DFT (r2SCAN) predicts that WRh6Pt2Zn (space group C2/m) has a V/N of 14.2 Å³ per atom.
DFT (PBE) gives cadmium metaarsenate (space group P$\bar{3}$1m) a net magnetic moment μ of 0.00 μB per atom.
r2SCAN+rVV10 predicts that RbRhHg$_{3}$ (space group P6$_{3}$/mmc) has a net magnetic moment μ of 0.00 μB per atom.
DFT (r2SCAN) predicts that Ag$_{2}$CuF$_{4}$ (space group Cmce) has a V/N of 13.7 Å³ per atom.
r2SCAN+U gives LiNi$_{2}$FeO$_{4}$ (space group P4/mmm) a theoretical E$_{g}$ (direct) of 1.66 eV.
hybrid DFT (HSE06) gives samarium aluminate perovskite (remark: 4f levels left out) a theoretical E$_{g}$ (direct) of 6.37 eV.
r2SCAN+U predicts that Ge$_{2}$VO$_{6}$ (space group Pmn2$_{1}$) has a ΔH$_{f}$ of -2.10 eV/atom.
DFT (r2SCAN) gives Ra$_{2}$FeO$_{4}$ (space group C2/m) (remark: the crystal is unstable) an energy cost of O$_{2}$ loss of 4.10 eV per molecule.
r2SCAN+D4 predicts that molybdenum oxytrifluoride (space group I4mm) has a theoretical E$_{g}$ of 2.05 eV.
DFT (r2SCAN) gives SrPd$_{2}$Ge$_{2}$ (space group I4/mmm) a bulk modulus K of 84 GPa.
DFT (r2SCAN) gives iron(III) iodate (space group P6$_{3}$) a max. atomic moment of 3.93 Bohr magnetons, a saturation magnetisation μ_0M_s of 0.00 T and a lowest energy among non-FM spin configurations, referenced to FM of -11 meV per magnetic atom. When it is measured, the ordered moment is 4.08 μB (for Fe, 1.6 K, neutron powder diffraction).
DD-r2SCANH with spin-orbit coupling predicts that BaMg$_{2}$Br$_{6}$ (space group P$\bar{3}$1m) has a theoretical E$_{g}$ of 7.12 eV.
DFT (r2SCAN) gives EuTe (space group Pm-3m) a max. atomic moment of 6.96 Bohr magnetons, a saturation magnetisation μ_0M_s of 1.27 T, a magnitude of the spin polarization at the Fermi level of 100 % and a lowest energy among non-FM spin configurations, referenced to FM of 14 meV per magnetic atom. In experiments on EuTe (NaCl type, Fm-3m), the ordered moment is 6.94 μB (for Eu, extrapolated to 0 K).
DFT (r2SCAN) gives GdRuPb (space group P$\bar{6}$2m) a mass density of 11.62 g/cm^3, a ΔE vs. competing phases of 125 meV per atom, a cohesive energy per atom of 4.68 eV/atom and a density of states at the Fermi level of 0.71 per eV per atom.
r2SCAN+rVV10 gives AgPbBiTe3 (space group Imm2) a V/N of 30.7 Å³ per atom.
PBEsol+DMFT at 600 K with J = 0.1 eV, paramagnetic gives K2MnO4 (space group Pnma) (j: 0.1, double counting: following, kelvin: 600) a charge gap of the paramagnetic DMFT solution of 0.0 eV, a maximum persistent local moment μ$_{loc}$ (one Cartesian component, paramagnetic DMFT) of 0.6 Bohr magnetons and a maximum DMFT instantaneous local moment √⟨m_z²⟩ of 1.67 Bohr magnetons.